* YGaN2 (space group Pna21): r2SCAN meta-GGA volume per atom 14.3 A^3/atom
* Sc2Zr5O13 (space group R3): r2SCAN meta-GGA volume per atom 11.5 A^3/atom
* Y10Ga3Te3 (space group P-62m): r²SCAN+rVV10 volume per atom 26.4 A^3/atom
* AuSb2 (space group Pa-3): r2SCAN meta-GGA volume per atom 25.4 A^3/atom; vs lab value: volume = 24.60 Å³/atom (diffraction)
* Y5BiP4 (space group R-3m): r²SCAN+rVV10 volume per atom 24.2 A^3/atom
* Ti2C (space group R-3m): r2SCAN meta-GGA volume per atom 13.2 A^3/atom
* BaZnAsH (space group P4/nmm): r²SCAN+rVV10 volume per atom 20.9 A^3/atom
* CsTm2Cu3Se5 (space group Cmcm): r2SCAN meta-GGA volume per atom 23.2 A^3/atom; vs lab value: volume = 23.43 Å³/atom (diffraction)